First-principles data

crystal  symmetry  case  experimental value  method  remark  result
ordered In0.25Ga0.25Al0.5N  I-4, no. 82  -  -  HSE06@PBE  -  calculated widest gap near the Fermi level 3.301 eV; calculated gap between filled and empty levels 3.301 eV
Ag2GaBSe4  I-4, no. 82  Al_Ga, 1 in 4  -  TASK  -  calculated widest gap near the Fermi level 2.069 eV; calculated gap between filled and empty levels 2.069 eV
sillimanite (Al2SiO5)  Pnma, no. 62  -  band gap 9.1 eV (single crystal, XPS valence edge plus core-level electron energy loss onset)  HSE  -  calculated widest gap near the Fermi level 7.082 eV; calculated gap between filled and empty levels 7.082 eV
HfSn2GeO8  Cm, no. 8  V_O⁰ (site 7 of 8), 36-atom cell  -  HSE  -  calculated widest gap near the Fermi level 2.452 eV; calculated gap between filled and empty levels 2.452 eV
strontium aluminum niobate  Fm-3m, no. 225  S_O, 1 in 24  -  r²SCAN+rVV10  -  calculated widest gap near the Fermi level 2.915 eV; calculated gap between filled and empty levels 2.915 eV
indium disilicate  C2/m, no. 12  -  -  HSE  -  calculated widest gap near the Fermi level 4.741 eV; calculated gap between filled and empty levels 4.741 eV
ordered Hf0.5Zr0.5SnO4  Pm, no. 6  -  -  HSE06@PBE  -  calculated widest gap near the Fermi level 4.619 eV; calculated gap between filled and empty levels 4.619 eV
Ruddlesden–Popper Sr3Ti2O7  I4/mmm  Hf substituting for Sr (9-fold site), 16.7% Hf  undoped Sr3Ti2O7 (I4/mmm): band gap 3.14 eV (powder, UV-visible diffuse reflectance)  HSE  doubtful: the moment doesn't fit the electron count, so bands are partly filled on this k-mesh  calculated widest gap near the Fermi level 3.679 eV; calculated gap between filled and empty levels 0.000 eV; net spin moment of the cell 1 μB; largest spin moment on one atom 0.366 μB
ZrTeS4  -  neutral Te-on-Zr antisite in a sheet, 36-atom cell  -  HSE  -  calculated widest gap near the Fermi level 1.830 eV; calculated gap between filled and empty levels 1.830 eV
2H-SnS2  P-3m1  -  band gap 2.17 eV  rVV10  -  calculated widest gap near the Fermi level 0.992 eV; calculated gap between filled and empty levels 0.992 eV
NaAuPbTe2  P-1, no. 2  V_Te⁰, 30-atom cell  -  HSE03  -  calculated widest gap near the Fermi level 1.167 eV; calculated gap between filled and empty levels 1.167 eV
Sn2GeS2Se4  -  Bi substituting for Sn in a sheet, 7.14% Bi  -  HSE  -  calculated widest gap near the Fermi level 0.756 eV; net spin moment of the cell 1 μB; largest spin moment on one atom 0.141 μB